First-principles data

formula, symmetry, theory, remark, result, measured
thallium tin sulfide (Tl2SnS3), Pnma, r2SCAN+rVV10, -, volume 27.8 Å^3/atom, Tl2SnS3 (C2/m): volume 27.15 Å³/atom (diffraction)
hafnium titanium boride (HfTi2B6), P6/mmm, r2SCAN, -, volume 9.0 Å^3/atom, -
intermetallic NbV, Fd-3m, r2SCAN+D4, -, formation energy from the elements 0.06 eV per atom, -
O7 Si2, R-3m, r2SCAN, -, incompressibility 51 GPa, -
intermetallic Fe5Al3, Im-3m, r2SCAN, -, mass density 5.99 g cm⁻³; energy relative to competing phases 101 meV per atom; energy of cohesion 4.39 eV per atom; electronic density of states at the Fermi level N(EF) 0.78 per eV per atom, -
TiFeCo4Ge2, I41/amd, r2SCAN, -, mass density 8.44 g cm⁻³; energy relative to competing phases 20 meV per atom; energy of cohesion 4.84 eV per atom; electronic density of states at the Fermi level N(EF) 0.30 per eV per atom, -
TmS, Fm-3m, r2SCAN, 4f moments left out, magnetization M 0.00 Bohr magnetons per atom, -
(10-10)-oriented Al1 O6 Te1 Y1 surface, P312, r2SCAN, -, surface energy σ 1.50 J m-2, -